HSE06 predicts that RbKH₂I₄ [I422, #97] has a volume of 38 Å^3/atom.
PBE0 predicts that HfSi₂O₆ [C2, #5] has a calculated minimum direct band gap of 7.931 eV.
HSE06 predicts that Ta₃Ru₃Ga₂ [R3m, #160] has a volume of 15 Å^3/atom.
DD-r2SCANH gives cubic perovskite KCdF₃ a calculated VBM–CBM gap of 8.1 eV.
HSE06 gives Sr2SnH8 [C2/m] (-2% biaxial strain in the (001) plane) a volume of 14 Å^3/atom.
PBEsol predicts that BaLi₂Al [Cmcm, #63] has a calculated VBM–CBM gap of 0.0 eV.
r2SCAN+rVV10 predicts that BaSrCo4C4 [I422] has a formation enthalpy of 0.2 eV/atom.
HSE12+SOC predicts that TiCu₃Al₂ [P6₃/mmc, #194] has a calculated VBM–CBM gap of 0.0 eV.
r2SCAN+rVV10 gives dry ice (CO₂) (+3% [110] uniaxial strain) an orientationally averaged effective hole mass (harmonic average) of 5.141 mₑ.
rVV10 gives C9Cl5N [P-1] (remark: without LO-TO splitting) a top zone-centre optical mode of 2204 1/cm.
PET-MAD-S 1.6 (machine-learned potential) predicts that LiAgBa₂Te₂F₂ [P-4m2, #115] has an isotropic shear modulus μ (Hill approximation) of 22.40 GPa, a polycrystalline Young's modulus (Hill) of 56.88 GPa, an elastic stiffness c11 of 82.48 GPa, an elastic stiffness c12 of 17.76 GPa, an elastic stiffness c13 of 31.09 GPa and an elastic stiffness c33 of 50.11 GPa.
LDA gives CoNiAs [P-62m, #189] a calculated VBM–CBM gap of 0.0 eV.
PBEsol gives MnFe2Pd2Ni7 [Pmm2] a mean density of states in a window of roughly ±0.4 eV centred on EF of 0.860 states/eV per atom, a DOS spin polarization near EF of -39.24 % and a maximum site-projected spin moment of 3.338 Bohr magnetons.
evGW0@r2SCAN predicts that alpha-Bi₂O₃ has a calculated minimum direct band gap of 3.599 eV. In experiments on Bi2O3 (β, tetragonal, P-421c), the band gap is 2.58 eV.
SevenNet-l3i5 (machine-learned potential) predicts that Sn₅ZnSe₅Te [Pmm2, #25] has a lowest zone-center optical phonon frequency (negative if imaginary) of -82.82 1/cm.
optB86b-vdW predicts that RhCu [Pm-3m, #221] has a volume of 13 Å^3/atom.
LDA predicts that Sc2AlBN4 [Pm] has an orientationally averaged effective hole mass (harmonic average) of 0.650 mₑ.
HSE06 gives Li₂HgSiSe₃Te [Cc, #9] a calculated VBM–CBM gap of 1.9 eV.
PBEsol gives Hf3VNi4 [P4/mmm] a Poisson's ratio (Voigt–Reuss–Hill average) of 0.393, a longitudinal sound velocity vl (polycrystalline) of 4.335 km/s, an aggregate shear-wave velocity VS of 1.822 km/s and a Debye temperature derived from elastic moduli of 251.2 K.
PBEsol gives InAs [Pa-3] a volume of 26 Å^3/atom. Measurements on InAs (F-43m) find a volume of 27.79 Å³/atom (diffraction).
optB88-vdW predicts that W₂B [I4/mcm, #140] (+5.4% [001]/[100] shear strain) has a mean density of states in a window of roughly ±0.2 eV centred on EF of 0.554 states/eV per atom.
GLLB-SC predicts that BaPb₂Te₃ [P-3m1, #164] has an orientationally averaged effective hole mass (harmonic average) of 0.359 mₑ.
SevenNet-l3i5 (machine-learned potential) gives NbRhCu4 [F-43m] a formation enthalpy of -0.1 eV/atom.
WC gives AgCu₇ [Fm-3m, #225] a formation enthalpy of 0.1 eV/atom.